{"compound": "orthorhombic CdCs2I4", "space_group": "C222_1, orthorhombic", "system": "gap: HSE06, wavelength: 589, thickness: 500", "method": "an independent-particle absorption spectrum (r2SCAN+rVV10, shifted to HSE06's gap)", "calculated energy of the absorption threshold above the fundamental gap [eV]": 0.03, "spread in the absorption edge across light polarizations [eV]": 0.17, "abs. coeff. (589 nm) [per μm]": 0.00, "maximum theoretical power conversion efficiency (PCE) of a solar absorber layer 500 nm thick [%]": 0.0, "n at 589 nm": 1.91, "birefringence Δn at 589 nm": 0.015}
{"compound": "orthorhombic RhLaO3", "system": "gap: HSE06, wavelength: 589, thickness: 500", "method": "an independent-particle absorption spectrum (r2SCAN, shifted to HSE06's gap)", "calculated energy of the absorption threshold above the fundamental gap [eV]": 0.20, "n at 589 nm": 3.13, "birefringence Δn at 589 nm": 0.125}
{"compound": "BaSe", "space_group": "Cmcm", "system": "gap: G0W0, wavelength: 589, thickness: 500", "method": "an independent-particle absorption spectrum (r2SCAN+rVV10, shifted to G0W0's gap)", "calculated energy of the absorption threshold above the fundamental gap [eV]": 0.23, "spread in the absorption edge across light polarizations [eV]": 0.45, "abs. coeff. (589 nm) [per μm]": 0.00, "maximum theoretical power conversion efficiency (PCE) of a solar absorber layer 500 nm thick [%]": 1.6, "n at 589 nm": 2.35, "birefringence Δn at 589 nm": 0.050, "measured": "BaSe (B1, Fm-3m): refractive index 2.268 (at 589 nm)"}
{"compound": "orthorhombic CdAs2", "space_group": "Pna2_1, orthorhombic", "system": "gap: HSE06, wavelength: 589, thickness: 500", "method": "an independent-particle absorption spectrum (r2SCAN+rVV10, shifted to HSE06's gap)", "calculated energy of the absorption threshold above the fundamental gap [eV]": 0.09, "n at 589 nm": 4.09, "birefringence Δn at 589 nm": 0.275, "measured": "CdAs2 (I4122): size of the birefringence 0.36 (at 1300 nm, optically positive, infrared dispersion of the refractive indices)"}
{"compound": "orthorhombic SnTiSe3", "space_group": "Pnma, orthorhombic", "system": "gap: HSE06, wavelength: 589, thickness: 500", "method": "an independent-particle absorption spectrum (r2SCAN+rVV10, shifted to HSE06's gap)", "calculated energy of the absorption threshold above the fundamental gap [eV]": 0.17, "spread in the absorption edge across light polarizations [eV]": 0.18, "abs. coeff. (589 nm) [per μm]": 45.77, "maximum theoretical power conversion efficiency (PCE) of a solar absorber layer 500 nm thick [%]": 17.5, "n at 589 nm": 3.72, "birefringence Δn at 589 nm": 0.488}
{"compound": "tetragonal OsCsTeO6", "space_group": "P4_122, tetragonal", "system": "gap: HSE06, wavelength: 589, thickness: 500", "method": "an independent-particle absorption spectrum (r2SCAN+rVV10, shifted to HSE06's gap)", "calculated energy of the absorption threshold above the fundamental gap [eV]": 0.08, "n at 589 nm": 3.09, "birefringence Δn at 589 nm": 0.274}
{"compound": "SrIn2P2", "space_group": "P63/mmc", "system": "gap: G0W0, wavelength: 589, thickness: 500", "method": "an independent-particle absorption spectrum (r2SCAN, shifted to G0W0's gap)", "calculated energy of the absorption threshold above the fundamental gap [eV]": 0.24, "n at 589 nm": 3.60, "birefringence Δn at 589 nm": 0.146}
{"compound": "MgIn2Se4", "space_group": "Fd-3m", "system": "gap: G0W0, wavelength: 589, thickness: 500", "method": "an independent-particle absorption spectrum (r2SCAN+rVV10, shifted to G0W0's gap)", "calculated energy of the absorption threshold above the fundamental gap [eV]": 0.42, "n at 589 nm": 2.80, "birefringence Δn at 589 nm": 0.000}
{"compound": "monoclinic AuCsSe3", "space_group": "C2/c, monoclinic", "system": "gap: HSE06, wavelength: 589, thickness: 500", "method": "an independent-particle absorption spectrum (r2SCAN+rVV10, shifted to HSE06's gap)", "calculated energy of the absorption threshold above the fundamental gap [eV]": 0.35, "spread in the absorption edge across light polarizations [eV]": 0.13, "abs. coeff. (589 nm) [per μm]": 1.11, "maximum theoretical power conversion efficiency (PCE) of a solar absorber layer 500 nm thick [%]": 16.9, "n at 589 nm": 3.17, "birefringence Δn at 589 nm": 0.683}
{"compound": "Pb2HgF6", "space_group": "P31c", "system": "gap: HSE06, wavelength: 589, thickness: 500", "method": "an independent-particle absorption spectrum (PBEsol, shifted to HSE06's gap)", "calculated energy of the absorption threshold above the fundamental gap [eV]": 0.33, "n at 589 nm": 1.97, "birefringence Δn at 589 nm": 0.020}
{"compound": "Cs2SnI2Br4", "space_group": "I4/mmm", "system": "gap: G0W0, wavelength: 450, thickness: 500", "method": "an independent-particle absorption spectrum (r2SCAN+rVV10, shifted to G0W0's gap)", "calculated energy of the absorption threshold above the fundamental gap [eV]": 0.47, "n at 450 nm": 2.03, "birefringence Δn at 450 nm": 0.129}
{"compound": "monoclinic GeSeS", "space_group": "Pm, monoclinic", "system": "gap: HSE06, wavelength: 589, thickness: 500", "method": "an independent-particle absorption spectrum (r2SCAN+D4, shifted to HSE06's gap)", "calculated energy of the absorption threshold above the fundamental gap [eV]": 0.75, "spread in the absorption edge across light polarizations [eV]": 0.75, "abs. coeff. (589 nm) [per μm]": 1.11, "maximum theoretical power conversion efficiency (PCE) of a solar absorber layer 500 nm thick [%]": 18.0}
{"compound": "tetragonal CsPb2Br5", "space_group": "I4/mcm", "system": "gap: HSE06, wavelength: 589, thickness: 500", "method": "an independent-particle absorption spectrum (r2SCAN+rVV10, shifted to HSE06's gap)", "calculated energy of the absorption threshold above the fundamental gap [eV]": 0.32, "spread in the absorption edge across light polarizations [eV]": 0.18}
{"compound": "rhombohedral Er4Ba3O9", "space_group": "R3, rhombohedral", "system": "gap: HSE06, wavelength: 589, thickness: 500", "method": "an independent-particle absorption spectrum (PBE, shifted to HSE06's gap)", "remark": "4f levels left out", "calculated energy of the absorption threshold above the fundamental gap [eV]": 0.11, "spread in the absorption edge across light polarizations [eV]": 0.26, "abs. coeff. (589 nm) [per μm]": 0.00, "maximum theoretical power conversion efficiency (PCE) of a solar absorber layer 500 nm thick [%]": 0.0, "n at 589 nm": 2.01, "birefringence Δn at 589 nm": 0.025}
{"compound": "Li6LuSb3", "space_group": "R-3m", "system": "gap: HSE06, wavelength: 589, thickness: 500", "method": "an independent-particle absorption spectrum (r2SCAN+rVV10, shifted to HSE06's gap)", "calculated energy of the absorption threshold above the fundamental gap [eV]": 0.99, "spread in the absorption edge across light polarizations [eV]": 0.03, "abs. coeff. (589 nm) [per μm]": 20.23, "maximum theoretical power conversion efficiency (PCE) of a solar absorber layer 500 nm thick [%]": 5.8, "n at 589 nm": 3.89, "birefringence Δn at 589 nm": 0.458}
{"compound": "monoclinic ordered CsIn0.5Al0.5H3", "space_group": "C2/m, monoclinic", "system": "gap: HSE06, wavelength: 589, thickness: 500", "method": "an independent-particle absorption spectrum (r2SCAN, shifted to HSE06's gap)", "calculated energy of the absorption threshold above the fundamental gap [eV]": 0.00, "spread in the absorption edge across light polarizations [eV]": 2.01, "abs. coeff. (589 nm) [per μm]": 10.51, "maximum theoretical power conversion efficiency (PCE) of a solar absorber layer 500 nm thick [%]": 32.2, "n at 589 nm": 1.91, "birefringence Δn at 589 nm": 0.336}